Calculated properties

At the DFT-r2SCAN level, Au2TiAl [Fm-3m] shows a theoretical band-gap energy of 0.00 eV.
At the r2SCAN+rVV10 level, Cr4CN2Cl2 [P-3m1, No. 164] shows a heat of formation of -0.81 eV per atom.
According to r2SCAN+rVV10, BiCdO2I [Cmcm, No. 63] has a calculated density of 7.74 g/cm^3, an energy relative to the most stable decomposition products of 29 meV per atom and an E_coh of 3.37 eV per atom.
According to DFT-r2SCAN, U2Ir3Si5 [Ibam] has a calculated density of 11.81 g/cm^3, an energy relative to the most stable decomposition products of -28 meV per atom, an E_coh of 6.42 eV per atom and a N(E_F) of 0.53 per eV per atom.
According to r2SCAN+rVV10, CsC [Pnma] has a volume of 30.4 Å³/atom.
At the DFT-PBE level, the Hf-Co compound HfCo5 [P6/mmm, No. 191] shows a maximum local magnetic moment of 1.54 μB, a magnetic polarization J of 0.99 T, a Fermi-level spin polarization magnitude of 74 % and a ferromagnetic stabilization energy relative to the lowest competing magnetic order of 58 meV per magnetic atom.
According to DFT-PBE, chalcopyrite copper indium telluride has a volume of 31.3 Å³/atom. In the lab, CuInTe2 (I-42d) shows a volume of 29.33 Å³/atom (diffraction).
At the DFT-r2SCAN level, Si2ON2 [Cmc21] shows a B_0 of 95 GPa.
According to r2SCAN+D4, AgBiS2 [P3m1] has a volume of 24.3 Å³/atom. Experimentally, AgBiS2 (P-3m1) has a volume of 22.79 Å³/atom (diffraction).
At the DFT-r2SCAN level, Mn4TlP3 (manganese thallium phosphide) [P4/mmm, No. 123] shows a volume of 19.7 Å³/atom.
At the DFT-r2SCAN level, ZrNbSi [Pnma] shows a volume of 18.1 Å³/atom.
According to r2SCAN+rVV10, MnGaSb2O6 [P-1, No. 2] has a G-modulus of 27 GPa and a Young's modulus of 66 GPa.